Calculated properties

| Formula | Symmetry | Case | Theory | Remark | Result | expt. |
|---|---|---|---|---|---|---|
| tetragonal Rb2Mg2AsBi | P4mm, tetragonal | - | DFT (r2SCAN) | - | lowest optical-branch frequency at the BZ center (negative for an imaginary mode) 60.51 cm⁻¹ | - |
| monoclinic BaSrMgTeO6 | Cm, monoclinic | - | SevenNet-0 (machine-learned potential) | doubtful: the cell is unstable against strain in DFT | Voigt–Reuss–Hill shear modulus 64.34 GPa; VRH-averaged elastic modulus E 163.0 GPa; ν (Hill average) 0.267; longitudinal wave speed cL in a polycrystal 5.889 km s⁻¹; speed of sound (shear waves, polycrystal) 3.321 km s⁻¹; Debye temperature from elastic constants 462.4 K | - |
| Ti8CuAgZn2 | I4/mmm | - | DFT (r2SCAN) | - | D_calc 5.879 g/cm3; average distance from each atom to its closest neighbor 2.773 Å; a 4.201 Å; unit cell dimension c 21.93 Å; average distance from Ag to its 12 nearest neighbors 2.859 Å; average distance from Cu to its 12 nearest neighbors 2.859 Å | - |
| tetragonal Ti3NbCN3 | P4/mmm, tetragonal | - | GFN1-xTB (tight binding) | - | lowest optical-branch frequency at the BZ center (negative for an imaginary mode) 174.3 cm⁻¹ | - |
| rhombohedral Sb2S2Se | R-3m, rhombohedral | under an applied pressure of 3 GPa | rVV10 | - | mean atomic volume 24.6 Å3/atom | - |
| tetragonal B2NP | P-4m2, tetragonal | under an applied pressure of 4 GPa | DFT (PBEsol) | without LO-TO splitting | ω_max(Γ) 989 cm⁻¹ | - |
| tetragonal TiAu2Sn | P4/mmm, tetragonal | - | LAK | - | mean atomic volume 19.2 Å3/atom | - |
| tetragonal Cs5AuO2Te | P4/mmm, tetragonal | - | OFR2 | - | mean atomic volume 37.6 Å3/atom | - |
| Sn2GePb5 | Pm | +4.5% biaxial strain in the (001) plane | DFT (r2SCAN) | without LO-TO splitting | ω_max(Γ) 163 cm⁻¹ | - |
| monoclinic Ga2S3 | - | uniaxial [010] strain of -0.5% | DFT (PBEsol) | without LO-TO splitting | ω_max(Γ) 394 cm⁻¹ | unstrained Ga2S3 (Cc): highest zone-centre phonon 411 cm⁻¹ (powder, infrared spectroscopy) |
| orthorhombic Co5Al | Cmmm, orthorhombic | - | MACE-MPA-0 (machine-learned potential) | without LO-TO splitting | ω_max(Γ) 298 cm⁻¹ | - |
| tetragonal CaRu2GeAs | I4mm, tetragonal | - | DFT (r2SCAN) | - | e-ph resistivity at 300 K (I ∥ ab) 35.09 micro-ohm cm; ρph(300 K) along c 24.06 micro-ohm cm; electron-phonon coupling constant λ 0.377; electron mean free path λ (300 K) 5.874 nm | - |